Crystal  Space group  Case  Functional  Remark  Result  measured
Nb₆SiC₂N₃  Amm2  -  PET-MAD-S 1.6 (machine-learned potential)  -  elastic-constant Debye temperature TD 595.4 K  -
Sn₄C₃Ge  P3m1  (112̄0) face, 9.4 Å thick  DFT-PBEsol  -  CBM depth below vacuum 4.4 eV  -
NiAs-type PtSn  P63/mmc  (10-10) surface, 3.6 Å film  DFT-PBEsol  -  average DOS within approximately ±0.2 eV of the Fermi level 0.514 states/eV per atom  -
Zn₃GaBN₄  Cc  -  DFT (LDA)  -  me* 0.27 mₑ  -
ordered HfTe₀.₅Se₁.₅  P3̄m1  -  PBE+D3(BJ)  -  second-order elastic constant C33 43.42 GPa; second-order elastic constant C44 14.57 GPa; VRH Poisson's ratio 0.198  -
Zn4ZrP2As2  P4/mmm  -  DFT-PBEsol  -  a-axis length 3.901 Å; c 11.38 Å  -
cassiterite (tin(IV) oxide)  -  P_O center, sublattice concentration 1/16  DFT-PBEsol  -  a-axis length 4.878 Å; c 3.269 Å; average nearest-neighbor distance at the 3-coordinate dopant site 2.384 Å; relative change in volume per atom 6.102 %  -
ordered W₀.₆Mo₀.₄  C2/m  (001) face, 10.0 Å thick  DFT-PBEsol  -  mean NN distance 2.638 Å; extent of the slab's atomic coordinates along the surface normal 8.564 Å; shortest nearest-neighbor distance 2.581 Å  -
alpha-lanthanum carbide  -  (001) face, 16.3 Å thick  DFT-PBEsol  -  work function Φ 4.2 eV  -
ordered Sn₀.₁₂₅Si₀.₈₇₅  P4̄3m  In_Sn center, sublattice concentration 1/4  DFT-PBE  -  a-axis length 5.610 Å; average nearest-neighbor distance at the 4-coordinate dopant site 2.536 Å; relative change in volume per atom -0.052 %  -
FeCoNi₂B₄  Pm  neutral Ni_B center (site 3 of 4), 32-site supercell, all Δμ = 0 relative to the elemental phases  DFT (LDA)  -  ΔEf 2.8 eV  -
A15 Nb3Ga  Pm-3n  Al substituting for Ga, 25% Al  rSCAN  -  average DOS within approximately ±0.4 eV of the Fermi level 1.207 states/eV per atom  -
face-centered cubic elemental rhodium  -  (110) face, 10.7 Å thick  DFT-PBEsol  -  work function Φ 4.7 eV  work function = 4.8 eV ((110) face)
ScTlS₂  P6₃/mmc  (112̄0) face, 5.7 Å thick  DFT-PBE  -  mean NN distance 2.608 Å; extent of the slab's atomic coordinates along the surface normal 5.324 Å; shortest nearest-neighbor distance 2.448 Å  -
Ga₃P₂As  P4̄m2  neutral P_As center, simulation box of 24 atoms  DFT (r2SCAN)  -  calculated maximum bandgap in the neighbourhood of the Fermi energy 1.692 eV; calculated highest occupied to lowest unoccupied eigenvalue gap 1.692 eV  -
InOBr (indium oxide bromide)  Pmmn  freestanding sheet, number of layers: 2  r2SCAN+rVV10  -  CBM depth below vacuum 4.8 eV  -
NiCO₃ (nickelous carbonate)  R3̄c  -  DFT (r2SCAN)  -  calculated maximum bandgap in the neighbourhood of the Fermi energy 2.916 eV; calculated highest occupied to lowest unoccupied eigenvalue gap 2.916 eV  -
LiRh₂As  Fm3̄m  Ag_Rh center, sublattice concentration 1/16  DFT-PBEsol  -  a-axis length 5.880 Å; average nearest-neighbor distance at the 8-coordinate dopant site 2.576 Å; relative change in volume per atom 1.504 %  -
PtPBr  P3m1  freestanding sheet, number of layers: 2  PBE+D3(BJ)  doubtful  valence band maximum below the vacuum level 5.4 eV  -
ordered TiSi₀.₅Ge₀.₅  Pmmm  -  DFT-PBE  -  a-axis length 3.662 Å; unit-cell parameter b 3.783 Å; c 4.464 Å  -
GeSb₂STe₃  R3m  -  rev-vdW-DF2  doubtful: the gap is so narrow that the bands may be inverted  harmonic average of the effective mass of holes over crystal directions 0.094 mₑ  -
PdPtSi2  Pmc21  -  DFT-PBEsol  -  crystallographic density Dx 10.09 g/cm³; mean NN distance 2.425 Å; a-axis length 3.550 Å; unit-cell parameter b 5.982 Å; c 5.544 Å; average distance between Si and its 6 nearest neighbours 2.508 Å  -
InGaS₃  Cm  (010) face, 7.7 Å thick  DFT-PBE  -  mean NN distance 2.301 Å; extent of the slab's atomic coordinates along the surface normal 7.548 Å; shortest nearest-neighbor distance 2.206 Å  -
Ag₂In₃  P3̄m1  neutral Vac_Ag center, simulation box of 30 atoms  DFT-PBEsol  doubtful  average DOS within approximately ±0.4 eV of the Fermi level 0.340 states/eV per atom  -